3R-gallium(II) selenide (+1% biaxial strain in the (0001) plane) was studied in PBE+D3(BJ), where its cell length a equals 3.817 Å, its c-axis length equals 23.64 Å, its crystal density equals 4.966 g/cm^3, its mean distance to the closest neighbouring atom equals 2.473 Å, its shortest Ga–neighbor distance in the first coordination shell equals 2.452 Å and its maximum distance from Ga to its first-shell neighbors equals 2.494 Å. Experimentally, unstrained GaSe (3-layer polytype, R3m) has a = 3.755, c = 23.92 Å. Experimentally, unstrained GaSe (hexagonal (lamellar)) has a density of 5.01 g/cm³. Within GGA-PBEsol, the La-Ni-Al-Ga compound La2Ni8AlGa (space group P-6m2) (+6.75% shear strain between [1-100] and [0001]) is found to have a mean distance to the closest neighbouring atom of 2.449 Å, a shortest Ga–neighbor distance in the first coordination shell of 2.351 Å and a maximum distance from Ga to its first-shell neighbors of 2.537 Å. zinc aluminate spinel (+1.5% biaxial strain in the (001) plane) was studied in GGA-PBE, where its cell volume per atom equals 9.9 Å³/atom. As measured, unstrained ZnAl2O4 (Fd-3m) has a volume of 9.46 Å³/atom (diffraction). Within GGA-PBEsol, ZrTaC2 (zirconium tantalum carbide) (space group R-3m) is found to have a cell volume per atom of 11.7 Å³/atom. BiSe (space group F-43m) was studied in r²SCAN+D3(BJ) (remark: doubtful: it includes the strain energy of another functional's geometry), where its relative energy E_rel (reference: P-3m1 structure) equals 504.7 meV per atom. Zn4Ga2O7 (space group P63/mmc) was studied in vdW-DF, where its average electron effective mass equals 0.21 m0. Within PBE+D3(BJ), ordered GaTe0.5S0.5 (space group P-6m2) (+0.75% biaxial strain in the (0001) plane) is found to have a calculated band-gap energy of 0.00 eV. Pt2Si3C3Sn2 (space group R3m) was studied in rev-vdW-DF2, where its density of states within about 0.2 eV of the Fermi energy equals 0.214 states/eV per atom. Within GGA-PBEsol, PtNiSi (platinum nickel silicide) (space group F-43m) is found to have a formation enthalpy of -0.20 eV per atom. Within r²SCAN, TaWN2 (tantalum tungsten nitride) (space group P3m1) (-1% uniaxial strain along [0001]) is found to have a cell length a of 3.069 Å, a c-axis length of 6.111 Å, a crystal density of 13.09 g/cm^3, a mean distance to the closest neighbouring atom of 1.961 Å, a shortest Ta–neighbor distance in the first coordination shell of 1.969 Å and a maximum distance from Ta to its first-shell neighbors of 2.066 Å. ordered MgTe0.25Se0.75 (space group R3m) was studied in LDA, where its calculated band-gap energy equals 1.32 eV. Within CHGNet 0.3.0 (machine-learned potential), the Mn-Co-Sn compound Mn3Co3Sn2 (space group Amm2) is found to have a cell volume per atom of 13.9 Å³/atom.